Calculated properties

We ran r²SCAN+rVV10 on Ag2SnTe3 (space group Cc) and found that its volume is 32.9 Å³/atom. We ran r²SCAN+rVV10 on Cu3PS4 (space group Pmn2_1) and found that its shear modulus is 39 GPa and its Young's modulus is 103 GPa. We ran r2SCAN meta-GGA on Y2Si2O7 (space group P21/c) and found that its formation energy is -3.49 eV/atom. When HfTi4B5 (space group I4/m) is calculated with r2SCAN meta-GGA, the density is 5.81 g/cm³, the cohesive energy is 5.97 eV/atom and the states at Fermi level is 0.552 per eV per atom. We ran r²SCAN+rVV10 on chalcopyrite CuGaTe2 (space group I-42d) and found that its volume is 26.9 Å³/atom. We ran r²SCAN+rVV10 on a V_Se^× center in PbTeSe3 (space group P2_1/c) (Se-rich) and found that its formation energy is 0.31 eV. When a Cr_Ag center in Ag2GeSeS2 (space group Cmc2_1) is calculated with the study of a defect (r²SCAN, against HSE06's band edges), the defect's formation energy in mid-gap, under the growth that favours it is 1.34 eV. We ran r²SCAN+rVV10 on Na2ZrS3 (space group C2/m) and found that its volume is 20.7 Å³/atom. We ran r²SCAN+rVV10 on Bi5Se5S2 (space group C2/m) and found that its shear modulus is 15 GPa and its Young's modulus is 40 GPa. Experiment gives NdZn11 (I41/amd) a volume of 16.07 Å³/atom (diffraction). We ran r2SCAN meta-GGA on NdZn11 (space group I4_1/amd) and found that its volume is 15.5 Å³/atom. When Ag2MgSiS4 (space group Pc) is calculated with r2SCAN meta-GGA, the density is 3.80 g/cm³, the energy above competing phases is 2 meV/atom and the cohesive energy is 3.77 eV/atom. When TbIrIn (space group P-62m) is calculated with r2SCAN meta-GGA, the bulk modulus is 120 GPa.